Simulation summary

* ordered AgBr0.5Cl0.5 (P3m1): HSE06 average volume per atom 29.5 Å^3/atom
* ReGaGe (rhenium gallium germanide) (P4/nmm): r²SCAN average volume per atom 14.4 Å^3/atom
* Sc3NiC4 (scandium nickel carbide) (Immm): PBE average volume per atom 11.2 Å^3/atom
* InHf2NbO8 (indium hafnium niobium oxide) (P1): r2SCANh average volume per atom 11.4 Å^3/atom
* Ti3Cd4C2 (titanium cadmium carbide) (R-3m), no spin: r²SCAN average volume per atom 15.8 Å^3/atom
* Rb3YCl6 (rubidium yttrium chloride) (P2_1/c): r2SCAN+rVV10 average volume per atom 33.0 Å^3/atom
* A-site-ordered perovskite YCu3Mn4O12 (Im-3): r²SCAN average volume per atom 9.5 Å^3/atom [expt.: volume 9.63 Å³/atom (diffraction)]
* millerite (nickel(II) sulfide) (R3m): PBE average volume per atom 13.9 Å^3/atom [expt.: volume 14.02 Å³/atom (diffraction)]
* YOHF2 (Pna2_1): PBE average volume per atom 11.3 Å^3/atom
* zirconium trihydride (P6_3/mmc): r²SCAN average volume per atom 7.1 Å^3/atom
* YInO2 (yttrium indium oxide) (P6_3/mmc): PBE average volume per atom 16.9 Å^3/atom
* olivine FeMnSiO4: r2SCAN+U average volume per atom 11.3 Å^3/atom
* CsHfF5 (cesium hafnium fluoride) (Amm2): PBE0 average volume per atom 24.7 Å^3/atom
* Ce-Os-Ga compound CeOsGa (C2/m): r²SCAN average volume per atom 20.3 Å^3/atom
* CaMo2O4 (I41/amd): r2SCAN+U average volume per atom 12.8 Å^3/atom
* chromium(II) orthosilicate (I-42m): r2SCAN+U average volume per atom 11.8 Å^3/atom [expt.: Cr2SiO4 (Fddd): volume 10.89 Å³/atom (diffraction)]
* Mn3Cu3BAs2 (P-62m): r²SCAN average volume per atom 13.3 Å^3/atom
* TiFeSbO6 (P4_2nm): r2SCAN+U average volume per atom 10.9 Å^3/atom
* ThReO4(PO4) (I-4m2): r²SCAN average volume per atom 16.2 Å^3/atom
* Rb2PbO6H6 (R-3): r2SCAN+rVV10 average volume per atom 11.4 Å^3/atom
* TlYO2 (thallium yttrium oxide) (P6_3/mmc): PBE average volume per atom 17.2 Å^3/atom
* NaMoS2 (sodium molybdenum sulfide) (F-43m): r²SCAN average volume per atom 16.8 Å^3/atom
* NaCuCo2O4 (sodium copper cobalt oxide) (P6_3/mmc): r²SCAN average volume per atom 9.5 Å^3/atom
* TiHg3S2Cl6 (P-3m1): r2SCAN+rVV10 average volume per atom 26.4 Å^3/atom
* FeAg2GeSe4 (Pc): r²SCAN average volume per atom 24.9 Å^3/atom
* CoCeSiH (P4/nmm): r²SCAN average volume per atom 14.5 Å^3/atom
* LaMgBeH7 (lanthanum magnesium beryllium hydride) (Cm): r²SCAN average volume per atom 10.1 Å^3/atom
* K2RuS2 (potassium ruthenium sulfide) (Immm): r2SCAN+rVV10 average volume per atom 24.3 Å^3/atom
* MnAlSi (P4/nmm): r²SCAN average volume per atom 13.9 Å^3/atom
* dimolybdenum nitride (Fd-3m): r²SCAN average volume per atom 12.0 Å^3/atom [expt.: Mo2N (I41/amd): volume 11.76 Å³/atom (diffraction)]
* K3As7 (potassium arsenide) (P-3): PBE average volume per atom 36.3 Å^3/atom
* LaWMo3N5 (lanthanum tungsten molybdenum nitride) (P4mm): r²SCAN average volume per atom 12.4 Å^3/atom